First-principles data

The Ti_{Y} defect in perovskite YGaO₃ (Pnma, No. 62) (site fraction 1/8) was studied in DFT-HSE06, where its theoretical widest gap near the Fermi level equals 3.124 eV, its theoretical gap between filled and empty levels equals 3.124 eV, its net spin moment of the cell equals 1 μB and its largest spin moment on one atom equals 0.822 μB.

The N_{O} defect (site 1 of 3) in Rb₂MoO₄ (rubidium molybdate) (C2/m, No. 12) (site fraction 1/16) was studied in HSE06@PBE, where its theoretical widest gap near the Fermi level equals 2.909 eV, its theoretical gap between filled and empty levels equals 2.091 eV, its net spin moment of the cell equals 1 μB and its largest spin moment on one atom equals 0.265 μB.

Bi₃PS₃ (P2₁/m, No. 11) was studied in N12-SX, where its theoretical widest gap near the Fermi level equals 1.107 eV and its theoretical gap between filled and empty levels equals 1.107 eV.

ZnTe (zinc telluride) was studied in HSE03, where its theoretical widest gap near the Fermi level equals 2.098 eV and its theoretical gap between filled and empty levels equals 2.098 eV. Experimentally, it has a band gap of 2.2 eV (approximate).

The As_{N} defect (site 4 of 4) in YSc₆N₇ (Immm, No. 71) (site fraction 1/14) was studied in HISS, where its theoretical widest gap near the Fermi level equals 0.889 eV and its theoretical gap between filled and empty levels equals 0.889 eV.

The Ru_{Hf} defect in HfSiO₄ (hafnium orthosilicate) (I4₁/amd, No. 141) (site fraction 1/8) was studied in r2SCAN+rVV10, where its theoretical widest gap near the Fermi level equals 1.875 eV and its theoretical gap between filled and empty levels equals 1.389 eV. Experiment gives undoped HfSiO4 (amorphous) a band gap of 6.0 eV.

Ga₈P₃As₅ (P2, No. 3) was studied in DFT-HSE06, where its theoretical widest gap near the Fermi level equals 1.874 eV and its theoretical gap between filled and empty levels equals 1.874 eV.

Within DFT-HSE06, Sr₂PdTeO₆ (C2/m, No. 12) is found to have a theoretical widest gap near the Fermi level of 3.222 eV and a theoretical gap between filled and empty levels of 3.222 eV.

Within DFT-HSE06, Sn substituting for Al in Ga3AlP3Sb (Amm2) (1 in 4) is found to have a theoretical widest gap near the Fermi level of 0.670 eV and a theoretical gap between filled and empty levels of 0.000 eV.

Within DFT-HSE06, the Bi_{Mg} defect (4-fold site) in Mg₂SiO₄ (magnesium orthosilicate) (Cmc2₁, No. 36) (site fraction 1/20) is found to have a theoretical widest gap near the Fermi level of 2.915 eV, a theoretical gap between filled and empty levels of 1.937 eV, a net spin moment of the cell of 1 μB and a largest spin moment on one atom of 0.103 μB. When undoped Mg2SiO4 (forsterite, Pnma) is measured, the band gap is 8.7 eV (300 K, normal-incidence specular reflectance).

Within DFT-HSE06, the Zn_{In} defect (site 1 of 5) in In₇GaAs₇Sb (Cm, No. 8) (site fraction 1/14) is found to have a theoretical widest gap near the Fermi level of 0.310 eV and a theoretical gap between filled and empty levels of 0.000 eV.

YSc₆InN₈ (R3m, No. 160) was studied in HSE12, where its theoretical widest gap near the Fermi level equals 1.531 eV and its theoretical gap between filled and empty levels equals 1.531 eV.

Within DFT-HSE06, the B_{Fe}[0] defect in FeB₂O₄ (C2/c, No. 15) (simulation box of 28 atoms) (remark: not the ground state) is found to have a theoretical widest gap near the Fermi level of 2.740 eV, a theoretical gap between filled and empty levels of 2.740 eV, a net spin moment of the cell of 11 μB and a largest spin moment on one atom of 3.596 μB.

Within vdW-DF-C09, ZrSe₃ (zirconium triselenide) (P2₁/m, No. 11) is found to have a theoretical widest gap near the Fermi level of 0.406 eV and a theoretical gap between filled and empty levels of 0.406 eV. Experimentally, ZrSe3 (P21/m) has an optical gap of 1.2 eV (ZrSe3 type, optical absorption).

Within HSEsol, a freestanding sheet of NiO₂ (nickel dioxide) is found to have a theoretical widest gap near the Fermi level of 3.180 eV and a theoretical gap between filled and empty levels of 3.180 eV.

The Ir_{Co} defect (site 1 of 2) in Ca₃Co₂O₆ (R3̄c, No. 167) (site fraction 1/8) was studied in SCAN+rVV10, where its theoretical widest gap near the Fermi level equals 1.707 eV and its theoretical gap between filled and empty levels equals 0.193 eV. In experiments on Ca3Co2O6 (R-3c), the band gap is 1.55 eV (film, 100 nm, optical absorption).